{"compound": "TiPtPd2Ge2", "space_group": "P2/m", "method": "PBE", "energy of formation [eV/atom]": -0.44}
{"compound": "TiSiC2", "space_group": "P3m1", "method": "LDA", "remark": "doubtful: it includes the strain energy of another functional's geometry", "energy of formation [eV/atom]": -0.08}
{"compound": "Cu", "method": "SevenNet-0 (machine-learned potential)", "shear modulus (Hill average) [GPa]": 37.85, "Young's modulus (Hill average) [GPa]": 104.3, "elastic constant C11 [GPa]": 175.8, "elastic constant C12 [GPa]": 126.6, "elastic constant C44 [GPa]": 50.50, "Poisson's ratio (Hill average)": 0.378, "measured": "shear modulus = 48.3 GPa (293 K, isotropic aggregate), Young's modulus = 130 GPa (fcc, 298 K), C11 = 168 GPa (fcc, single crystal), C12 = 121.4 GPa (A1, single crystal, 298 K, adiabatic), C44 = 75.3 GPa (fcc), Poisson's ratio = 0.33 (fcc, polycrystal)"}
{"compound": "TiZr", "space_group": "Pm-3m, no. 221", "method": "LDA", "volume [Å³/atom]": 18.5}
{"compound": "perovskite-type BRh3Y", "method": "PBEsol", "Poisson's ratio (Hill average)": 0.294, "longitudinal speed of sound in a polycrystal [km/s]": 5.916, "transverse speed of sound in a polycrystal [km/s]": 3.197, "elastic Debye temperature [K]": 437.8}
{"compound": "CeLaMg2", "space_group": "Fm-3m, no. 225", "system": "under biaxial strain of -1% in the (001) plane", "method": "PBEsol", "density [g/cm³]": 4.804, "mean distance to the nearest neighbour [Å]": 3.326, "shortest distance from Mg to its first shell of neighbours [Å]": 3.326, "longest distance from Mg to its first shell of neighbours [Å]": 3.326, "strain normal to the (001) plane [%]": 1.349}
{"compound": "C2NbTa", "space_group": "P3m1, no. 156", "system": "fixed TaNbN2 cell", "method": "rSCAN", "density of states within about 0.2 eV of the Fermi level [states/eV per atom]": 0.613, "mean Fermi velocity [10⁵ m/s]": 4.194}
{"compound": "B1 NZr", "system": "uniaxial strain ∥ [110]: +2%, transverse dimensions constant", "method": "PW91", "theoretical band gap [eV]": 0.00, "measured": "unstrained NZr (Fm-3m): band gap = 0 eV (a metal, no gap)"}
{"compound": "Mg2Cd2Se3Te", "space_group": "Cm", "system": "+2.4% biaxial strain in the (001) plane, other dimensions held", "method": "HSE06@PBE", "theoretical band gap [eV]": 1.64}
{"compound": "Ba2Cl2O", "space_group": "Cmmm, no. 65", "system": "fixed Ba2OBr2 cell", "method": "RPBE", "theoretical band gap [eV]": 3.19}
{"compound": "As2Ga3P", "space_group": "P3m1, no. 156", "system": "P3m1 chemical order, 33% hetero-pairs", "method": "HSE06@PBE", "theoretical smallest direct gap [eV]": 1.242}
{"compound": "Mo3ReS4Se4", "space_group": "P3m1, no. 156", "system": "under biaxial strain of -0.75% in the (0001) plane", "method": "PBE+D3(BJ)", "density of states within about 0.4 eV of the Fermi level [states/eV per atom]": 0.244, "spin polarisation near the Fermi level [%]": 16.55, "largest spin moment on one atom [μB]": 0.344, "energy relative to the unstrained cell [meV/atom]": 1.552, "mean in-plane stress, positive in tension [GPa]": -1.509}
{"compound": "S7SeZn8", "space_group": "P3m1, no. 156", "method": "MACE-MPA-0 (machine-learned potential)", "volume [Å³/atom]": 20.6}
{"compound": "Co7Ge4", "space_group": "P-6m2, no. 187", "method": "PW91", "theoretical band gap [eV]": 0.00}
{"compound": "FHg2P", "space_group": "R3m, no. 160", "system": "P = 6 GPa", "method": "optB88-vdW", "remark": "doubtful", "mean Fermi velocity [10⁵ m/s]": 5.059}
{"compound": "S3SeW2", "system": "free-standing 2D crystal, +1% in-plane uniaxial strain perpendicular to the shortest lattice vector, other dimensions fixed", "method": "optB88-vdW", "remark": "doubtful", "electron affinity [eV]": 3.73}
{"compound": "Si2W", "space_group": "Fm-3m, no. 225", "method": "PBEsol", "density of states within about 0.2 eV of the Fermi level [states/eV per atom]": 0.773, "energy relative to the P6222 structure [meV/atom]": 857.4}
{"compound": "BeCaS4", "space_group": "P21/c, no. 14", "method": "PBE", "mean distance from the Ca site to its 6 nearest neighbours [Å]": 2.782}
{"compound": "Nb3Sb", "space_group": "Pm-3n, no. 223", "method": "PBE", "remark": "doubtful", "density of states within about 0.2 eV of the Fermi level [states/eV per atom]": 0.500}
{"compound": "CuTi", "space_group": "P4/nmm, no. 129", "system": "under biaxial strain of -3% in the (001) plane", "method": "LDA", "remark": "without LO-TO splitting", "top optical phonon [cm-1]": 320}
{"compound": "InNi3", "space_group": "Pmmm, no. 47", "system": "fixed PdNi3 cell", "method": "PBEsol", "mean distance to the nearest neighbour [Å]": 2.427, "mean distance from the In site to its 12 nearest neighbours [Å]": 2.581}
{"compound": "Al5Ti3", "space_group": "Pmmm, no. 47", "method": "PW91", "density of states within about 0.2 eV of the Fermi level [states/eV per atom]": 0.579}
{"compound": "W", "method": "rev-vdW-DF2", "bulk modulus [GPa]": 312, "measured": "bulk modulus = 307 GPa"}
{"compound": "Bi2SeTe2", "space_group": "R3m", "method": "PET-OMat-S (machine-learned potential)", "remark": "doubtful: it includes the strain energy of another functional's geometry", "energy relative to the Cm structure [meV/atom]": -75.11}
{"compound": "Lu2GaAlO6", "space_group": "C2/m", "method": "MACE-MPA-0 (machine-learned potential)", "lowest optical phonon at the zone centre (negative if imaginary) [cm⁻¹]": -137.9}
{"compound": "HfO6SnZn2", "space_group": "R3, no. 146", "system": "P = 16 GPa", "method": "PBEsol", "lowest optical phonon at the zone centre (negative if imaginary) [cm⁻¹]": 117.3, "mean electronic relative permittivity": 4.547, "long-wavelength refractive index (mean over directions)": 2.132, "birefringence (extraordinary less ordinary index)": -0.057}
{"compound": "N5Ti4Zr", "space_group": "R-3m, no. 166", "system": "+1.6% (0001) biaxial strain, out-of-plane dimension fixed", "method": "GFN1-xTB (tight binding)", "energy relative to the unstrained cell [meV/atom]": 9.086, "mean in-plane stress, positive in tension [GPa]": 8.242}
{"compound": "cubic F6Rb2Si", "space_group": "Fm-3m, no. 225", "system": "uniaxially strained by -0.5% along [001]", "method": "PBEsol", "energy relative to the unstrained cell [meV/atom]": 0.184, "uniaxial stress, positive in tension [GPa]": -0.103}
{"compound": "WZ AlAs", "method": "PBEsol+D3", "volume [Å³/atom]": 22.8, "measured": "AlAs (F-43m): volume = 22.67 Å³/atom (diffraction)"}
{"compound": "CuMnF5", "space_group": "P21/c", "method": "PBE+U", "energy of formation [eV/atom]": -2.32}
{"compound": "HfO9Pb3SnZr", "space_group": "Pm, no. 6", "system": "uniaxially strained by +1% along [100]", "method": "PBEsol", "lattice constant a [Å]": 5.972, "lattice constant b [Å]": 4.102, "lattice constant c [Å]": 9.180, "density [g/cm³]": 9.007, "mean distance to the nearest neighbour [Å]": 2.101, "shortest distance from Hf to its first shell of neighbours [Å]": 1.989}
{"compound": "BaSrMn2O6", "space_group": "P-6m2", "system": "no spin", "method": "r2SCAN", "volume [Å³/atom]": 12.6}